With DFT (r2SCAN), we obtain for a (001)-oriented Cu3Al surface (space group Pmmn, no. 59) a work function of 4.76 eV.
Calculations on Co9Ge4B2 (space group I-42m, no. 121) with PBEsol+DMFT at 600 K with a fixed double counting, paramagnetic yield a paramagnet's gap by DMFT of 0.0 eV, a mass enhancement by DMFT of 1.52, an electronic heat capacity coefficient γ by DMFT, per formula unit of 56.6 mJ/(mol K²), a largest instantaneous local moment along one axis by DMFT of 1.42 μB and a paramagnet's largest lasting local moment along one axis by DMFT of 0.27 μB.
Calculations on a (001)-oriented BaCr2As2 surface (space group I4/mmm, no. 139) with DFT (r2SCAN) yield a surface energy of 0.71 J/m2.
Calculations on a (102)-oriented Sm2Ru5Ga9 surface (space group I4/mmm, no. 139) with DFT (r2SCAN) yield a work function of 4.35 eV.
Calculations on La2MoO6 (space group P212121, no. 19) with DFT (r2SCAN) yield a density of 5.77 g/cm³, an energy above competing phases of 43 meV/atom and a cohesive energy of 6.53 eV/atom.
Calculations on the (321) surface of SrMn7O12 (space group Im-3) with DFT (r2SCAN) yield a surface energy of 1.33 J/m2.
Calculations on Ag2Ga2Se3S (space group C2, no. 5) with DFT (r2SCAN) yield an energy of formation of -0.56 eV/atom.
With the RPA on the spins' coupling (on r²SCAN+U's orbitals), we obtain for AgMnF6 (space group P-1, no. 2) a lead of parallel spins by the RPA of -13 meV per magnetic atom.
Calculations on In2Ru2O7 (space group Fd-3m, no. 227) with DFT (r2SCAN) yield a shear modulus of 91 GPa and a Young's modulus of 239 GPa.
With DFT (r2SCAN), we obtain for Hf4O (space group Cmce, no. 64) a theoretical band gap of 0.00 eV.
With r²SCAN+rVV10, we obtain for Li2BaP2 (space group I4/mmm, no. 139) a bulk modulus of 49 GPa.
Calculations on BaAg2MnV2O8 (space group P-3, no. 147) with derived from the RPA on the spins' coupling (on r²SCAN+U's orbitals) (remark: too small to rank the orders) yield a lead of the best antiparallel order over parallel spins by the RPA of 0.0 meV per magnetic atom.
Calculations on TiOF2 (space group P4/mmm, no. 123) with TASK yield a theoretical excess of the least direct gap over the band gap in TASK of 0.00 eV.
Calculations on alpha-Li3AlH6 with hybrid DFT (HSE06) yield a theoretical band gap of 4.70 eV.
With DFT (r2SCAN), we obtain for HfZr2C3 (space group P-3m1, no. 164) a net moment of 0.00 μB/atom.
Calculations on Li2CaI4 (space group Cmmm) with r²SCAN+rVV10 yield a shear modulus of 11 GPa and a Young's modulus of 28 GPa.
With DFT (r2SCAN), we obtain for a (100)-oriented ScNi3 surface (space group Pm-3m, no. 221) a surface energy of 2.16 J/m2.
Calculations on ZnIn2SnP4 (space group I-42m) with G₀W₀@HSE06 with spin-orbit coupling yield an inversion energy by G0W0 (negative if inverted) of 1.67 eV and a margin of the class by G0W0 of 1.67 eV.
Calculations on La2Os (space group Pnma, no. 62) with DFT (r2SCAN) yield a volume of 27.7 Å³/atom.
With PBEsol+DMFT at 600 K, paramagnetic, we obtain for epsilon-Ti2N (space group P42/mnm, no. 136) a mass enhancement by DMFT of 1.18, an electronic heat capacity coefficient γ by DMFT, per formula unit of 4.3 mJ/(mol K²), an instantaneous local moment by DMFT of 1.561 μB, a lasting local moment by DMFT of 0.06 μB and a paramagnet's gap by DMFT of 0.0 eV.
With HSE06 fit to orders, Monte Carlo, we obtain for perovskite MnTiO3 (transition: Néel) a Néel temperature by the fit to orders in HSE06 of 33 K. In the lab, MnTiO3 (ilmenite, R-3) shows a Néel temperature of 64 K.
Calculations on Ba4SbAsO (space group I4mm, no. 107) with r²SCAN+rVV10 yield a density of 5.24 g/cm³, an energy above competing phases of -5 meV/atom and a cohesive energy of 4.33 eV/atom.
With DFT (r2SCAN), we obtain for alpha-TeO2 a theoretical least direct gap of 3.50 eV. Experimentally, it has a smallest direct gap of 3.79 eV (alpha-TeO2 (paratellurite), powder, diffuse reflectance spectroscopy).
Calculations on pseudocubic Si3P4 (space group P-43m, no. 215) with DFT (r2SCAN) yield a net moment of 0.00 μB/atom.
Calculations on Hf3TlC2 (space group P63/mmc) with DFT (r2SCAN) yield a density of 13.23 g/cm³, an energy above competing phases of -10 meV/atom, a cohesive energy of 6.98 eV/atom and a states at Fermi level of 0.23 per eV per atom.
With r²SCAN+U+rVV10, we obtain for MnTaOF5·4H2O (space group P21, no. 4) (remark: the magnetic order is undecided) a net moment of 0.25 μB/atom.
With r²SCAN with independent particles and HSE06's gap, where absorption reaches 1 per μm, we obtain for Li2B2Se5 (space group Cmcm, no. 63) (gap: HSE06, wavelength: 589, thickness: 500) (remark: 0.35 eV above the gap) a photon energy at which absorption reaches 1 per μm of 3.17 eV.
With DFT (r2SCAN), we obtain for LaNiN (space group P42/mmc, no. 131) a bulk modulus of 132 GPa.
Calculations on LaVGe3 (space group P63/mmc, no. 194) with DFT-PBEsol yield an energy of formation of -0.64 eV/atom.
Calculations on alpha-BaZr(PO4)2 (space group C2/m) with r²SCAN+rVV10 yield a volume of 14.7 Å³/atom.
Calculations on the (20-1) surface of Sr2MgTeO6 (space group C2/m) with DFT (r2SCAN) yield a surface energy of 1.42 J/m2.
With DFT (r2SCAN), we obtain for Mn5Fe (space group Cmmm, no. 65) an energy of formation of 0.04 eV/atom.